* rhombohedral Zr₃Ge₃N₈ [R3]: MACE-MPA-0 (machine-learned potential) volume 13.0 Å³ per atom
* rhombohedral Fe₃GaBi [R3̄m], +0.8% biaxial strain in the (0001) plane: PET-OMat-S (machine-learned potential) volume 15.8 Å³ per atom
* monoclinic Mo₆C₅ [C2/m]: DFT-LDA volume 10.9 Å³ per atom
* RbF [Pm-3m]: DFT-LDA volume 17.1 Å³ per atom; vs lab value: RbF (Fm-3m): volume = 22.43 Å³/atom (diffraction)
* MgZn2O3 [Cmc21], +3% biaxial strain in the (001) plane: rigid-ion Morse (force field) volume 11.5 Å³ per atom
* tetragonal Ba₂ZrNbO₆ [P4/mmm], -1.5% uniaxial strain along [001]: revPBE volume 14.7 Å³ per atom
* rhombohedral SrSnNCl [R3m]: PBE+D3(BJ) volume 22.7 Å³ per atom
* beta′-AgZn: PET-OMAD-S (machine-learned potential) volume 15.1 Å³ per atom; vs lab value: volume = 15.72 Å³/atom (diffraction)